Calculated properties

DFT (r2SCAN) predicts that the (10-10) surface of VMoN2 (P-3m1) (9.6 Å film) has a near-Fermi-level density of states (DOS, window half-width ≈ 0.2 eV) of 0.480 states/eV per atom.

PET-OMat-S (machine-learned potential) predicts that MgCdZn₂Se₃S (Cm, monoclinic) has a formation enthalpy of -0.8 eV atom⁻¹.

Measurements on MgSO4 (Cmcm) find a volume of 10.96 Å³/atom (4 K, diffraction). DFT (r2SCAN) predicts that alpha-magnesium sulfate has a volume of 11 Å³/atom.

When Pd (Fm-3m) is measured, the work function is 5.12 eV (given as chemical potential of solid metal). DFT-PBE gives the (0001) surface plane of hexagonal close-packed palladium (18.5-Å-thick slab) a workfunction of 5.3 eV.

DFT (LDA) gives the (001) surface of TaW2 (Fmmm) (13.5 Å film) a near-Fermi-level density of states (DOS, window half-width ≈ 0.2 eV) of 0.605 states/eV per atom.

GFN1-xTB (tight binding) predicts that Sn₇Si (P-43m, cubic) has an enthalpy of mixing ΔH_mix with respect to pure Fd-3m silicon and Fd-3m tin of 36.58 meV per atom.

Experimentally, SnO2 (P42/mnm) has a band gap of 3.6 eV (300 K, optical). DFT (r2SCAN) predicts that rutile SnO2 (P42/mnm) has a calculated band-gap energy of 1.4 eV.

PBE+D3(BJ) predicts that Ga₄TeSe₂S (P3m1, trigonal) has a formation enthalpy of -0.5 eV atom⁻¹.

DFT-PBE predicts that Mg₃Cd₃Se₅S (P31m, trigonal) has a me* of 0.13 m₀.

DFT-PBEsol gives Al₃InPAs₃ (Pm, monoclinic) a formation enthalpy of -0.4 eV atom⁻¹.

PET-MAD-S 1.6 (machine-learned potential) gives a S_P center in Ga₂Al₂N₃P (P3m1, trigonal) (1 out of 4) a substitution energy E_sub of -1.0 eV.

In the lab, SiC (phase not stated) shows a mean surface energy of 2.8 J/m² (ceramic). DFT-PBE gives the (010) surface plane of SiC (silicon carbide) (Cm, monoclinic) (4.2-Å-thick slab) a surface energy per unit area of 1.4 J/m^2.